DFT results

r2SCAN gives orthorhombic Rb2PbO3 (Cmc21) a largest squared electromechanical coupling factor for thickness-shear vibration of 7.9 %, a maximum e31,f of a clamped film of 0.66 C m⁻² and an energy-harvesting figure of merit FOM_max of 4.0 GPa. HSE06+SOC predicts that electrons in orthorhombic BeSiN2 (Pna21) has a S at carrier concentration 1e+18 cm⁻³ and T = 900 K of -613 uV/K, a S at carrier concentration 1e+19 cm⁻³ and T = 900 K of -416 uV/K, a S at carrier concentration 1e+20 cm⁻³ and T = 900 K of -229 uV/K and a S at carrier concentration 1e+21 cm⁻³ and T = 900 K of -115 uV/K. r²SCAN+SOC predicts that orthorhombic magnesium heptaboride (Imma) has a number density of carriers of each sign without doping at 900 K of 8.4e+15 cm^-3. r²SCAN+rVV10 gives rhombohedral MgZnTeSe (R3m) a Δa/a (%) per 1% ΔV/V of 0.32 and a per cent change in c-axis length for a unit-cell volume change of 1 per cent of 0.36. r2SCAN predicts that orthorhombic Ag2GeS3 (Cmc21) has a 1D RMS atomic displacement (S, 0 K) of 5.6 pm, a 1D RMS atomic displacement (S, 300 K) of 14.1 pm, a 1D RMS atomic displacement (Ge, 0 K) of 4.3 pm, a 1D RMS atomic displacement (Ge, 300 K) of 10.8 pm, a 1D RMS atomic displacement (Ag, 0 K) of 6.0 pm and a 1D RMS atomic displacement (Ag, 300 K) of 20.8 pm. r²SCAN+SOC gives p-type carriers in orthorhombic ZnBeTe2 (Pmn21) a S at carrier concentration 1e+18 cm⁻³ and T = 300 K of 380 uV/K, a S at carrier concentration 1e+19 cm⁻³ and T = 300 K of 196 uV/K, a S at carrier concentration 1e+20 cm⁻³ and T = 300 K of 74 uV/K and a S at carrier concentration 1e+21 cm⁻³ and T = 300 K of 28 uV/K. r²SCAN+SOC predicts that electrons in OsAl2 (I4/mmm) (remark: The undoped crystal's own electrons and holes change the coefficient by 10 μV/K or more up to 10¹⁹ per cm³ at 600 K and up to 10²⁰ at 900 K, and the second set's often at heavier doping and lower temperature too. Those values, of which some even have their sign reversed, hang on the gap, and on giving electrons and holes the same relaxation time. HSE06 gives these bands a gap of 1.05 eV) has a largest ratio of power factor to scattering time at room temperature with a thermopower of at least 100 μV/K in magnitude of 18 ×10¹⁰ W/(m K² s). HSE06 gives orthorhombic iron(II) sulfite (Pnma) a high-frequency dielectric constant of 3.49, an index of refraction (n) of 1.87, a double refraction of 0.130, an optical reflectivity at photon energies below Eg of 0.092 and an electronic polarisability of 6.13 Å³ per formula unit. r2SCAN gives triclinic Ca5Ge3O11 (P-1) a cv at 298 K of 0.612 J/g·K. r2SCAN predicts that Cd2ZnO3 (Imm2) has an energy above the convex hull of 77 meV/atom, a crystal binding energy relative to isolated atoms of 3.33 eV/atom and a mass density of 6.40 g/cm^3. r²SCAN+rVV10 predicts that rhombohedral HgCdTeSe (R3m) (remark: without LO-TO splitting) has a highest Γ-point phonon frequency of 162 1/cm. r²SCAN+rVV10 predicts that rhombohedral bismuth telluride has a vibrational free energy at 50 K of 13 meV/atom, a vibrational free energy at 100 K of 4 meV/atom, a vibrational free energy at 200 K of -31 meV/atom, a vibrational free energy at 298 K of -77 meV/atom, a vibrational free energy at 600 K of -265 meV/atom and a vibrational free energy at 1000 K of -574 meV/atom. r2SCAN gives tetragonal Ti3Ni4Bi4 (I-42m) a square root of the c-axis mean-square displacement (MSD) of Ti at 298 K of 0.074 Å, a root mean square atomic displacement (Ti, ⊥ c, 298 K) of 0.073 Å, a square root of the c-axis mean-square displacement (MSD) of Ni at 298 K of 0.077 Å, a root mean square atomic displacement (Ni, ⊥ c, 298 K) of 0.076 Å, a square root of the c-axis mean-square displacement (MSD) of Bi at 298 K of 0.075 Å and a root mean square atomic displacement (Bi, ⊥ c, 298 K) of 0.074 Å. r2SCAN predicts that orthorhombic BaCa2WN4 (Pmn21) has a Ps of 83.0 μC/cm², a switching energy barrier ΔE (upper limit) of 166 meV/atom, an upper bound on the polar well depth of 166 meV/atom, an upper bound on the ideal switching field of 46.7 MV/cm and an excess energy of the non-polar reference phase over the polar crystal of 166 meV/atom. r2SCAN gives orthorhombic CoPd2Te2 (Ibam) a computed bandgap energy of 0.00 eV. PBEsol gives Mn4CoAl5 (P4/mmm) a ħω_p for each spin channel of 2.5 eV, a DOS at EF per spin channel of 0.22 per eV per atom, an EPC constant λ (each spin) of 0.24 and a transport electron-phonon coupling constant for each spin channel of 0.26. r²SCAN+rVV10 gives MnPS3 (C2/m) (remark: without LO-TO splitting) a highest Γ-point phonon frequency of 568 1/cm. In experiments on it, the highest zone-centre phonon is 581 cm⁻¹ (monoclinic layered, single crystal, 300 K, Raman scattering). r²SCAN+U gives monoclinic ZnMnSi2O6 (C2/c) (calculated at 300 K) a median velocity of phonons carrying heat along the best-conducting direction of 2.7 km/s and a median relaxation time τ of the heat carriers in the direction of maximum thermal conductivity of 5.5 ps. r2SCAN predicts that Li3AsO4 (Pmn21) (remark: signs depend on the cell's orientation) has an electro-optic coefficient r33 of -0.93 pm/V, an electro-optic coefficient r13 of 0.41 pm/V, an electro-optic coefficient r23 of 0.34 pm/V, an electro-optic coefficient r51 of 0.32 pm/V and an electro-optic coefficient r42 of 0.19 pm/V. r2SCAN gives chalcopyrite CuInS2 (I-42d) a dω/dP of the highest-frequency phonon of 6.8 cm-1/GPa, a mode Grüneisen parameter γ(ω_max) of 1.57, a minimum Grüneisen coefficient of vibrational modes with wavenumbers of at least 50 cm-1 of -0.7 and a K of 74 GPa. In experiments on CuInS2 (I-42d), the bulk modulus is 71.1 GPa (chalcopyrite). r2SCAN predicts that orthorhombic YVS3 (Pnma) (calculated at 600 K) has a lattice thermal conductivity along the a axis within a single 100 nm grain of 1.5 W/(m·K), a single-grain lattice thermal conductivity κl (b axis, 100 nm grain) of 1.3 W/(m·K) and a phonon thermal conductivity in the c direction inside one 100 nm grain of 1.1 W/(m·K). HSE06+SOC predicts that holes in HgTe (P3221) has a S at carrier concentration 1e+18 cm⁻³ and T = 900 K of 336 uV/K, a S at carrier concentration 1e+19 cm⁻³ and T = 900 K of 465 uV/K, a S at carrier concentration 1e+20 cm⁻³ and T = 900 K of 274 uV/K and a S at carrier concentration 1e+21 cm⁻³ and T = 900 K of 109 uV/K. r2SCAN gives Sc4ZrN4 (I4/m) a Δa/a (%) per 1% ΔV/V of 0.35 and a per cent change in c-axis length for a unit-cell volume change of 1 per cent of 0.30. r²SCAN+rVV10 and r²SCAN predicts that orthorhombic Sr2SiSe4 (Ama2) has an elastic constant C11 of 56.6 GPa, an elastic constant C12 of 18.7 GPa, an elastic constant C13 of 32.0 GPa, an elastic constant C22 of 52.0 GPa, an elastic constant C23 of 19.3 GPa and an elastic constant C33 of 73.2 GPa.